First-principles data

Mo3Cu in Cmmm by DFT (PBEsol) → mean atomic volume 14.5 Å^3/atom
K2SBr6 in Fm-3m, at the lattice parameters of K2SCl6 by WC → calculated min. direct gap 1.313 eV
Mg3Pd2AuGa3 in P-62m by PET-OMat-S (machine-learned potential) → lowest optical-branch frequency at the BZ center (negative for an imaginary mode) 66.00 cm⁻¹
Pt2Al3 in I4/mmm, on the lattice of Ru2Al3 by DFT (PBEsol) → average DOS within approximately ±0.2 eV of the Fermi level 0.226 states/eV per atom, free-carrier plasma energy averaged over all directions 6.218 eV, intraband plasma energy for polarisation parallel to the basal plane 6.591 eV, bare c-axis plasma frequency ωp,c 5.395 eV, direction-averaged ρλ 12.57 10⁻¹⁶ Ω m², basal-plane resistivity scaling figure of merit (ρ0λ) 11.68 10⁻¹⁶ Ω m²
SrPbSb2O4Cl2 in Amm2 by r2SCAN+rVV10 → E_f -1.95 eV/atom
fluorite-type SrCl2, uniaxially strained by -1.6% along [110] by rVV10 → lowest optical-branch frequency at the BZ center (negative for an imaginary mode) 139.7 cm⁻¹
Zr3S2Se4 in P3m1 by r2SCAN+D3(BJ) → mean atomic volume 24.6 Å^3/atom
Sc6Sn2O in Fm-3m by r2SCAN meta-GGA (remark: doubtful) → electron-phonon coupling parameter 1.015, electronic mean free path at T = 300 K 1.341 nm
TiPd2O6 in P-31m, at the lattice parameters of ZrPd2O6 by PBE0 → calculated E_gap 2.76 eV
YRuSi in P4/nmm, on the lattice of YNiSi by DFT (PBEsol) → average DOS within approximately ±0.2 eV of the Fermi level 0.741 states/eV per atom, free-carrier plasma energy averaged over all directions 3.846 eV, intraband plasma energy for polarisation parallel to the basal plane 3.877 eV, bare c-axis plasma frequency ωp,c 3.782 eV, direction-averaged ρλ 13.00 10⁻¹⁶ Ω m², basal-plane resistivity scaling figure of merit (ρ0λ) 12.35 10⁻¹⁶ Ω m²
ordered Sr0.5Ca0.5O in P4/nmm, 4/4 SL by DFT (PBEsol) → calculated E_gap 3.27 eV
TaW2Ga in P4/mmm by HSE06 hybrid DFT → mean atomic volume 16.1 Å^3/atom
wurtzite CdS in P6_3mc, uniaxially strained by -1.5% along [1-100] by optB86b-vdW → mean atomic volume 25.3 Å^3/atom; vs measured: unstrained CdS (P63mc): volume = 25.12 Å³/atom (diffraction)
HfIr2In in P4/mmm by r2SCAN meta-GGA → average DOS within approximately ±0.2 eV of the Fermi level 0.290 states/eV per atom, Fermi velocity averaged over the Fermi surface 6.685 10⁵ m/s, free-carrier plasma energy averaged over all directions 4.691 eV, intraband plasma energy for polarisation parallel to the basal plane 2.202 eV, bare c-axis plasma frequency ωp,c 7.504 eV, direction-averaged ρλ 16.00 10⁻¹⁶ Ω m²
NbNiSi in P63mc by DFT (PBEsol) → bulk elastic modulus 202 GPa
Pd2Ni in I4/mmm, uniaxially strained by +1% along [001] by HSE06 hybrid DFT → net spin moment 0.60 μB/atom
Ge in P2_1/m by DFT (PBEsol) (remark: without LO-TO splitting) → ω_max(Γ) 306 cm⁻¹; vs measured: Ge (diamond, Fd-3m): highest zone-centre phonon = 300.7 cm⁻¹ (single crystal, 298 K, Raman scattering)
ordered Y2As0.5Sb0.5Bi in P2/m by r2SCAN meta-GGA → E_f -1.36 eV/atom
1T-SiTe2, biaxially strained by -1.2% in the (0001) plane by HSE06 hybrid DFT → calculated E_gap 0.00 eV
Cu2Pt3 in P-3m1 by HSE03 → calculated E_gap 0.00 eV
ZrPtS3Te in P3m1, biaxially strained by +0.5% in the (0001) plane by r2SCAN+rVV10+SOC → mean atomic volume 23.1 Å^3/atom
Zn6S3SeTe2 in P3m1 by PET-OMAD-S (machine-learned potential) → bulk elastic modulus 62 GPa
Mg3BeSe4 in P-43m by HSE06 hybrid DFT (remark: doubtful: it includes the strain energy of another functional's geometry) → mixing enthalpy with respect to F-43m MgSe and F-43m BeSe 47.55 meV/atom
Hf2SnS6 in P-3m1, P = 0.5 GPa by HSE06+D3 → lattice constant a 3.618 Å, c-axis length 17.82 Å, mass per unit volume 5.492 g/cm3, average nearest-neighbor distance 2.537 Å, shortest S–neighbor distance in the first coordination shell 2.531 Å, maximum first-shell S–neighbour separation r_max 2.547 Å
KO in C2/m by HISS → calculated min. direct gap 4.615 eV
KAsF6 in R-3, uniaxially strained by -1.5% along [0001] by DD-PBE0 → calculated E_gap 12.41 eV
RbLiCaSe2 in I-4m2 by PET-OMAD-S (machine-learned potential) → second-order elastic constant C44 0.77 GPa, Poisson's ratio (Voigt–Reuss–Hill average) 0.366
Sr2AgAs in R-3m, on the lattice of Sr2AgP by LAK → calculated E_gap 0.79 eV
CsBe4P3 in P4/mmm, P = 16 GPa by HSE06 hybrid DFT → lattice constant a 3.475 Å, c-axis length 9.261 Å, mass per unit volume 3.889 g/cm3, average nearest-neighbor distance 2.245 Å, shortest Be–neighbor distance in the first coordination shell 2.085 Å, maximum first-shell Be–neighbour separation r_max 2.678 Å
Zr2PtS3Se3 in P3m1 by r2SCAN+D3(BJ) → calculated min. direct gap 1.181 eV
In2Ga4PBi5 in P3m1 by DFT (PBEsol) → mean atomic volume 31.5 Å^3/atom
MgZnSi in F-43m by RPA@r2SCAN → E_f 0.05 eV/atom